Calculated properties

formula; symmetry; system; theory; result; experiment
Ga5AlAs5Bi; P3m1; -; GFN1-xTB (tight binding); lowest ω_opt(Γ) (< 0 if imaginary) 15.80 cm^-1; -
InAlSb2; R3m; -; rSCAN; calculated band gap 0.60 eV; -
Sc2InN3; P-3m1; under biaxial strain of +2% in the (0001) plane; CHGNet 0.3.0 (machine-learned potential); V/N 12.2 Å³/atom; -
4H-zinc sulfide; -; P63mc symmetry prior to optimization; GGA-PBE; V/N 20.2 Å³/atom; volume = 19.81 Å³/atom (4-layer polytype, diffraction)